crystal  symmetry  case  method  remark  result  experimental value
MgCdZn2Te4  Pm  -2.25% biaxial strain in the (001) plane  PBE+D3  -  hole mass (harmonic mean over directions) 0.246 m_e  -
Ge1 S1 Se1  P3m1  -  r²SCAN+D3(BJ)  doubtful  hole mass (harmonic mean over directions) 0.534 m_e  -
Ga1 Se1 Te1 Tl1  R3m  -  r²SCAN+D3(BJ)  doubtful: the gap is so narrow that the bands may be inverted  hole mass (harmonic mean over directions) 0.096 m_e  -
GeSiS2Se2  C2  C2 order with 50% unlike pairs  DFT-LDA  -  hole mass (harmonic mean over directions) 0.512 m_e; energy relative to the C2 order with 67% unlike pairs 2.562 meV/atom  -
Bi2 K1 Li1 O6  R32  using the KLiNb2O6 cell parameters  GGA-PBE  doubtful  hole mass (harmonic mean over directions) 3.256 m_e  -
Ga3 In1 O6  R3  +1.2% isotropic strain within the (0001) plane  GGA-PBEsol  -  hole mass (harmonic mean over directions) 1.605 m_e; energy relative to the unstrained cell 3.620 meV/atom; mean in-plane stress, positive in tension 4.855 GPa  -
Y2HfTiO7  Cm  -  LDA+U  -  hole mass (harmonic mean over directions) 1.520 m_e  -
Al2 As1 P1  R3m  -  GGA-PBE  -  hole mass (harmonic mean over directions) 0.277 m_e; shear modulus (Hill average) 43.32 GPa; Young's modulus (Hill average) 108.9 GPa; elastic constant C11 140.4 GPa; elastic constant C12 46.06 GPa  -
Bi1 Hf2 K1 O6  I-42m  -  GGA-PBEsol  -  hole mass (harmonic mean over directions) 1.496 m_e  -
Ge3 Sn1 Te4  R-3m  -  GGA-PBE  -  hole mass (harmonic mean over directions) 0.033 m_e; shear modulus (Hill average) 37.00 GPa; Young's modulus (Hill average) 87.51 GPa; elastic constant C11 92.50 GPa; elastic constant C12 15.14 GPa  Ge3 Sn1 Te4 (alloy, R3m): shear modulus 16.5 GPa (resonant ultrasound spectroscopy at room temperature), Young's modulus 42.9 GPa (resonant ultrasound spectroscopy at room temperature)
Ge2 O8 Si1 Sn1  Pmmm  -  GGA-PBEsol  -  hole mass (harmonic mean over directions) 1.505 m_e  -
Ni2 Sc2 Sn1 Te1  R3m  -  GGA-PBEsol  doubtful: the gap is so narrow that the bands may be inverted  hole mass (harmonic mean over directions) 0.425 m_e  -
wurtz-stannite Li2CdSnS4  -  +3.6% isotropic strain within the (001) plane  DFT-LDA  -  hole mass (harmonic mean over directions) 0.540 m_e  -
cubic Sr2CdWO6  -  -  GGA-PBEsol  doubtful  hole mass (harmonic mean over directions) 0.613 m_e  -
Ge1 O4 Si1  P-3m1  -  PBEsol+U  -  hole mass (harmonic mean over directions) 1.808 m_e  -
Si3P4  P63  -  r²SCAN+D3(BJ)  -  hole mass (harmonic mean over directions) 0.514 m_e  -